When indium phosphide (P6_3mc, hexagonal) (on the lattice of InAs) is calculated with HSE, the calculated Eg^dir is 0.742 eV. In experiments on InP (P63mc), the band gap is 1.42 eV (nanostructure, 300 K, photoluminescence).
When Hf2TiS6 (P-3m1, trigonal) (+1.6% biaxial strain in the (0001) plane, other dimensions held) is calculated with PBE+D3(BJ), the mean NN distance is 2.510 Å, the min. Ti–1NN distance is 2.463 Å and the maximum distance from Ti to its first-shell neighbors is 2.463 Å.